DFT results

Crystal  Space group  Case  Functional  Result  expt.
hexagonal BN  -  at a pressure of 6 GPa  rev-vdW-DF2  theoretical smallest valence-to-conduction band gap at the same k-point 4.309 eV  BN (hexagonal (layered), P63/mmc): smallest direct gap 6.42 eV (film, 300 K, photocurrent excitation spectroscopy)
intermetallic AgAl  #141  -  r2SCAN  mean atomic volume 16 A^3/atom  AgAl (R-3m): volume 17.18 Å³/atom (diffraction)
CaZrO₃ (calcium zirconium oxide)  #63  -  LDA  direction-averaged hole mass m_h (harmonic mean) 0.944 m0  -
Sc3Ga4Si2  P-62m  -  PET-MAD-S 1.6 (machine-learned potential)  enthalpy of formation -0.5 eV atom⁻¹  -